Li2InGaTe4 [I-42m]; PET-OMat-S (machine-learned potential); GH 12.00 GPa; modulus of elasticity (Hill average) 31.19 GPa; C11 38.10 GPa; C12 25.29 GPa; C13 17.82 GPa; C33 36.86 GPa
GdLa3O [P4/mmm]; MACE-MPA-0 (machine-learned potential); GH 27.40 GPa; modulus of elasticity (Hill average) 69.47 GPa; Poisson's ratio (Voigt–Reuss–Hill average) 0.268; aggregate compressional wave velocity VP 3.495 km/s; transverse acoustic velocity vT in polycrystalline form 1.969 km/s; ΘD (elastic) 215.5 K
Hg2Zn5S4Se3 [R3m]; Stillinger-Weber (force field); GH 27.93 GPa; modulus of elasticity (Hill average) 74.54 GPa; C11 110.0 GPa; C12 56.01 GPa; C13 54.60 GPa; C33 126.0 GPa
In4GaN5 [I-4]; PET-OMat-S (machine-learned potential); GH 63.26 GPa; modulus of elasticity (Hill average) 162.7 GPa; C11 194.8 GPa; C12 82.69 GPa; C13 101.9 GPa; C33 177.4 GPa
YAg4In [Cmmm]; PET-OMat-S (machine-learned potential); GH 25.09 GPa; modulus of elasticity (Hill average) 67.63 GPa; Poisson's ratio (Voigt–Reuss–Hill average) 0.348; aggregate compressional wave velocity VP 3.625 km/s; transverse acoustic velocity vT in polycrystalline form 1.751 km/s; ΘD (elastic) 210.8 K
RaAs2O6 [P-31m]; PBEsol; GH 53.84 GPa; modulus of elasticity (Hill average) 139.3 GPa; C11 238.5 GPa; C12 92.92 GPa; C13 56.22 GPa
MgPd4Cu4 [I4/mmm]; PET-OMat-S (machine-learned potential); GH 48.75 GPa; modulus of elasticity (Hill average) 130.3 GPa; C11 210.2 GPa; C12 68.24 GPa; C13 114.5 GPa; C33 177.9 GPa
Sc4CGa2 [I4/mmm], on the lattice of Y4CGa2; r2SCAN; GH 18.12 GPa; modulus of elasticity (Hill average) 36.59 GPa; C11 75.36 GPa; C12 -16.24 GPa; C13 2.07 GPa; C33 12.17 GPa
nickel; MEAM (force field); GH 93.11 GPa; modulus of elasticity (Hill average) 239.8 GPa; C11 261.7 GPa; C12 151.1 GPa; C44 132.0 GPa; Poisson's ratio (Voigt–Reuss–Hill average) 0.287; vs experiment: shear modulus = 75 GPa (fcc), Young's modulus = 199.5 GPa (293 K, unmagnetised, soft), C11 = 248.1 GPa (single crystal, 300 K), C12 = 153 GPa (fcc), C44 = 124.7 GPa (single crystal, 293 K, adiabatic), Poisson's ratio = 0.304 (A1 (fcc))
Sr2Hg2InGa5 [C2]; PET-OMat-S (machine-learned potential); GH 12.51 GPa; modulus of elasticity (Hill average) 33.91 GPa; Poisson's ratio (Voigt–Reuss–Hill average) 0.356; aggregate compressional wave velocity VP 2.815 km/s; transverse acoustic velocity vT in polycrystalline form 1.333 km/s; ΘD (elastic) 153.7 K
Mo6SnSi [P4/mmm]; PET-OMAD-S (machine-learned potential); GH 45.92 GPa; modulus of elasticity (Hill average) 128.9 GPa; C11 279.9 GPa; C12 194.8 GPa; C13 196.4 GPa; C33 272.1 GPa
MgRhCo2C [P4/mmm]; SevenNet-0 (machine-learned potential); GH 59.94 GPa; modulus of elasticity (Hill average) 160.6 GPa; C11 271.9 GPa; C12 108.7 GPa; C13 101.3 GPa; C33 340.7 GPa